Calculated properties

Calculations on rocksalt cesium iodide (-1.5% biaxial strain in the (001) plane) with GGA-PBEsol yield a volume of 54.3 Å3/atom. When unstrained CsI (Pm-3m) is measured, the volume is 47.62 Å³/atom (diffraction).
With PET-OMat-S (machine-learned potential), we obtain for As3 Ga4 In2 Sb3 [P3m1] a volume of 28.9 Å3/atom.
Calculations on Ba1 I3 K1 [P4/mbm] with GGA-PBE yield a volume of 56.2 Å3/atom.
Calculations on Al2 Co1 Ni1 [P4/mmm] (at 1.5 GPa) with GGA-PBEsol yield a volume of 11.4 Å3/atom.
With AM05, we obtain for C1 Li4 Se1 Tl2 [R3̄m] a volume of 19.0 Å3/atom.
With Buckingham (force field), we obtain for titanium dioxide(B) [C2/m] (+2.4% biaxial strain in the (010) plane) a volume of 12.3 Å3/atom. Experimentally, unstrained TiO2 (P42/mnm) has a volume of 10.41 Å³/atom (diffraction).
With r²SCAN, we obtain for Ag1 Ca1 [Cmcm] (+0.5% biaxial strain in the (001) plane) a volume of 27.0 Å3/atom. When unstrained Ag1 Ca1 (Cmcm) is measured, the volume is 27.05 Å³/atom (diffraction).
With rigid-ion Morse (force field), we obtain for magnesium orthosilicate [Fd3̄m] (-1% biaxial strain in the (001) plane) a volume of 9.6 Å3/atom. When unstrained Mg2SiO4 (Fd-3m) is measured, the volume is 9.36 Å³/atom (diffraction).
Calculations on In4 S2 Se1 Te1 [P3m1] with PBE+D3(BJ) yield a volume of 29.1 Å3/atom.
Calculations on hexagonal zinc sulfide (started as wurtzite) with Stillinger-Weber (force field) yield a volume of 19.7 Å3/atom. Measurements on ZnS (P63mc) find a volume of 19.81 Å³/atom (diffraction).
Calculations on Cu2 P2 Si1 [Pmmm] with GGA-PBE yield a volume of 15.5 Å3/atom.
With GGA-PBE, we obtain for Ga1 In1 N2 [P3m1] (+3% biaxial strain in the (11-20) plane) a volume of 14.5 Å3/atom.